DFT results

crystal, symmetry, case, functional, remark, computed smallest direct gap [eV], lab value
AlNbO4, No. 115, on the lattice of ScNbO4, HSE, -, 3.103, -
wurtzite BP, P63mc, -1% biaxial strain in the (0001) plane, GFN1-xTB (tight binding), -, 2.647, "BP (F-43m): smallest direct gap = 4.25 eV (film, photo- and electroreflectance)"
K2O6TaV, No. 123, at 4 GPa, vdW-DF-cx, doubtful: the gap is so narrow that the bands may be crossed or inverted, 0.749, -
Pb3S2Se, No. 164, -, HSE06@PBE, -, 0.587, -
ordered Li0.5Cs0.5Br, No. 123, -, HSE06@PBE, -, 4.118, -
ordered Ge0.4375Si0.5625, No. 6, +2.4% biaxial strain in the (010) plane, GLLB-SC, -, 0.685, -
BaCaHf2O6, No. 38, -, TPSS, -, 4.161, -
GaTe, -, nanosheet, HSE, -, 2.381, -